First-principles data

According to r2SCAN+SOC, Ir3Ru [P4/mmm] has a mean atomic volume of 14.0 Å³/atom.
At the DFT-PBEsol level, Zn₆Au₂CuNb₃ [Cmmm] (uniaxial strain ε = -3.6% along [010]) shows a mean atomic volume of 14.9 Å³/atom.
At the DFT (LDA) level, Pb₅Se₄Te [C2/m] shows a mean atomic volume of 28.0 Å³/atom.
At the DFT (LDA) level, ZrMgN₂ [R3̄m] shows a mean atomic volume of 11.2 Å³/atom.
At the DFT-PBEsol level, HgSbAs [R3m] shows a mean atomic volume of 26.1 Å³/atom.
At the N12 level, Hg₂MgO₃ [Immm] shows a mean atomic volume of 13.0 Å³/atom.
According to DFT-PBEsol, AgSr [Pm3̄m] has a mean atomic volume of 28.3 Å³/atom. In experiments on AgSr (Pnma), the volume is 31.64 Å³/atom (diffraction).
At the optB88-vdW level, ZnPd₂Au [P4/mmm] shows a mean atomic volume of 15.7 Å³/atom.
According to MS-B86bl, Ni₂CoScB₂ [Cccm] has a mean atomic volume of 10.3 Å³/atom.
According to DFT-HSE06, LiCs₂SbBr₆ [Fm3̄m] has a mean atomic volume of 34.7 Å³/atom.
At the DFT-r2SCAN level, NbScSrBaO₆ [Cm] shows a mean atomic volume of 13.6 Å³/atom.
At the TM level, WMoNb₄C₂N₄ [Cm] shows a mean atomic volume of 10.7 Å³/atom.
At the DFT-HSE06 level, InV₃O₆ [R3] shows a mean atomic volume of 10.7 Å³/atom.
At the AM05 level, SnSrBa [F4̄3m] shows a mean atomic volume of 45.2 Å³/atom.
At the DFT-HSE06 level, La2Cr2O3Te2 [I4/mmm] (remark: not the ground state) shows a mean atomic volume of 19.9 Å³/atom.
According to DFT-r2SCAN, Ga₂AgAu₂Lu [P3̄m1] has a mean atomic volume of 18.4 Å³/atom.